{"compound": "AuAlH4", "space_group": "Cmmm", "method": "DFT (LDA)", "density of states within about 0.2 eV of the Fermi level [states/eV per atom]": 0.064}
{"compound": "VWCN", "space_group": "Pmm2", "method": "DFT (LDA)", "density of states within about 0.2 eV of the Fermi level [states/eV per atom]": 0.140}
{"compound": "PdCoOS", "space_group": "R3m", "system": "+2.4% uniaxial strain along [0001], other dimensions held", "method": "AM05", "remark": "doubtful", "density of states within about 0.2 eV of the Fermi level [states/eV per atom]": 0.550}
{"compound": "NbPt2Se4Te2", "space_group": "C2/m", "method": "DFT (LDA)", "density of states within about 0.2 eV of the Fermi level [states/eV per atom]": 0.747}
{"compound": "MnSTe", "space_group": "P-6m2", "method": "DFT-r2SCAN", "density of states within about 0.2 eV of the Fermi level [states/eV per atom]": 0.403, "spin polarisation near the Fermi level [%]": 39.73, "largest spin moment on one atom [μB]": 3.350}
{"compound": "Ru2SbS", "space_group": "Pmm2", "method": "DFT-PBE", "density of states within about 0.2 eV of the Fermi level [states/eV per atom]": 0.531, "mean Fermi velocity [10⁵ m/s]": 3.638}
{"compound": "B2 AlNi", "space_group": "Pm-3m", "method": "WC", "density of states within about 0.2 eV of the Fermi level [states/eV per atom]": 0.425, "mean Fermi velocity [10⁵ m/s]": 7.246}
{"compound": "Sr2TiNbO6", "space_group": "P4/mmm", "system": "+4.5% shear strain between [110] and [001]", "method": "DFT-PBE", "density of states within about 0.2 eV of the Fermi level [states/eV per atom]": 0.194}
{"compound": "ZrTa2Si6", "space_group": "C222", "method": "rSCAN", "density of states within about 0.2 eV of the Fermi level [states/eV per atom]": 0.202}
{"compound": "BaPdNiAs2", "space_group": "I-4m2", "system": "+0.5% biaxial strain in the (110) plane", "method": "vdW-DF", "density of states within about 0.2 eV of the Fermi level [states/eV per atom]": 0.772, "energy relative to the unstrained cell [meV/atom]": 0.391, "mean in-plane stress, positive in tension [GPa]": 0.359}
{"compound": "WTiO4", "space_group": "Cmmm", "system": "+2.4% uniaxial strain along [010], other dimensions held", "method": "DFT-PBEsol", "density of states within about 0.2 eV of the Fermi level [states/eV per atom]": 0.593, "energy relative to the unstrained cell [meV/atom]": 8.596, "uniaxial stress, positive in tension [GPa]": 10.63}
{"compound": "MoRu", "space_group": "P4/mmm", "method": "DFT-PBEsol", "density of states within about 0.2 eV of the Fermi level [states/eV per atom]": 1.037, "mean Fermi velocity [10⁵ m/s]": 6.128}
{"compound": "L10 NiCu", "system": "-2.4% biaxial strain in the (001) plane, other dimensions held", "method": "DFT-PBEsol", "remark": "doubtful", "density of states within about 0.2 eV of the Fermi level [states/eV per atom]": 1.038}
{"compound": "IrCu2Al3", "space_group": "Cmmm", "method": "DFT-PBE", "density of states within about 0.2 eV of the Fermi level [states/eV per atom]": 0.248}
{"compound": "Pb2SnNbO6", "space_group": "P4/mmm", "system": "at 5 GPa", "method": "DFT (LDA)", "density of states within about 0.2 eV of the Fermi level [states/eV per atom]": 0.392}
{"compound": "Cu2Al3", "space_group": "P-3m1", "system": "+1.6% biaxial strain in the (0001) plane, other dimensions held", "method": "DFT (LDA)", "density of states within about 0.2 eV of the Fermi level [states/eV per atom]": 0.272, "energy relative to the unstrained cell [meV/atom]": 6.759, "mean in-plane stress, positive in tension [GPa]": 4.372}
{"compound": "L10 NiPt", "space_group": "P4/mmm", "method": "DFT-PBEsol", "density of states within about 0.2 eV of the Fermi level [states/eV per atom]": 1.531, "mean Fermi velocity [10⁵ m/s]": 3.215, "spin polarisation near the Fermi level [%]": -40.91, "largest spin moment on one atom [μB]": 0.644, "experiment": "Ni0.5Pt0.5 (alloy, Fm-3m): ordered moment = 0.28 μB (for Ni, magnetic diffuse neutron scattering)"}
{"compound": "Ga2NP", "space_group": "P3m1", "system": "-3.6% biaxial strain in the (0001) plane, other dimensions held", "method": "DFT-PBEsol", "density of states within about 0.2 eV of the Fermi level [states/eV per atom]": 0.086, "energy relative to the unstrained cell [meV/atom]": 35.75, "mean in-plane stress, positive in tension [GPa]": -11.00}
{"compound": "CoNiCu", "space_group": "P3m1", "method": "DFT-PBEsol", "density of states within about 0.2 eV of the Fermi level [states/eV per atom]": 1.111, "mean Fermi velocity [10⁵ m/s]": 2.929, "spin polarisation near the Fermi level [%]": -68.13, "largest spin moment on one atom [μB]": 1.673}
{"compound": "WN", "space_group": "P63mc", "system": "+1% biaxial strain in the (0001) plane", "method": "DFT-PBEsol", "density of states within about 0.2 eV of the Fermi level [states/eV per atom]": 0.707, "mean Fermi velocity [10⁵ m/s]": 3.814, "energy relative to the unstrained cell [meV/atom]": 3.157, "mean in-plane stress, positive in tension [GPa]": 4.370}
{"compound": "rock-salt LaP", "space_group": "Fm-3m", "system": "on the lattice of LaSe", "method": "PBE+D3", "remark": "doubtful", "density of states within about 0.2 eV of the Fermi level [states/eV per atom]": 0.103}
{"compound": "Au2AsCl", "space_group": "R3m", "system": "on the lattice of Au2PCl", "method": "PBEsol+D4", "density of states within about 0.2 eV of the Fermi level [states/eV per atom]": 0.298, "mean Fermi velocity [10⁵ m/s]": 5.529}
{"compound": "WTiS2Se2", "space_group": "Cm", "method": "PBE+D3(BJ)", "density of states within about 0.2 eV of the Fermi level [states/eV per atom]": 0.440}
{"compound": "CoIr2NiSi4", "space_group": "Pm", "system": "at 4 GPa", "method": "DFT (LDA)", "density of states within about 0.2 eV of the Fermi level [states/eV per atom]": 0.307}
{"compound": "CrCS", "space_group": "Pmn21", "method": "DFT (LDA)", "density of states within about 0.2 eV of the Fermi level [states/eV per atom]": 0.640}
{"compound": "ordered Si0.5Sn0.5", "space_group": "Pmma", "system": "+0.75% biaxial strain in the (001) plane", "method": "RPBE", "remark": "doubtful", "density of states within about 0.2 eV of the Fermi level [states/eV per atom]": 0.056}
{"compound": "CuInO2", "space_group": "P4mm", "system": "at 2 GPa", "method": "DFT-PBE", "density of states within about 0.2 eV of the Fermi level [states/eV per atom]": 0.336, "mean Fermi velocity [10⁵ m/s]": 5.189}
{"compound": "TaCuAl2", "space_group": "I4/mmm", "method": "DFT-PBEsol", "density of states within about 0.2 eV of the Fermi level [states/eV per atom]": 1.194, "mean Fermi velocity [10⁵ m/s]": 2.553}
{"compound": "cubic Heusler Mn3Ga", "method": "DFT-PBE", "density of states within about 0.2 eV of the Fermi level [states/eV per atom]": 0.998, "mean Fermi velocity [10⁵ m/s]": 1.533, "largest spin moment on one atom [μB]": 2.685, "experiment": "Mn3Ga (D0_22, I4/mmm): ordered moment = 3.29 μB (for Mn, 2b site, total magnitude, tilted 21 deg from c-axis, neutron diffraction)"}
{"compound": "CuSn2ZnO4", "space_group": "P4mm", "system": "at 1 GPa", "method": "PBE+D3(BJ)", "density of states within about 0.2 eV of the Fermi level [states/eV per atom]": 0.229}
{"compound": "VAsCl", "system": "sheet", "method": "DFT-PBE", "remark": "doubtful", "density of states within about 0.2 eV of the Fermi level [states/eV per atom]": 0.483, "spin polarisation near the Fermi level [%]": -47.29}
{"compound": "RuNbO4", "space_group": "Cmmm", "system": "+1.2% uniaxial strain along [100]", "method": "DFT-PBE", "density of states within about 0.2 eV of the Fermi level [states/eV per atom]": 0.724}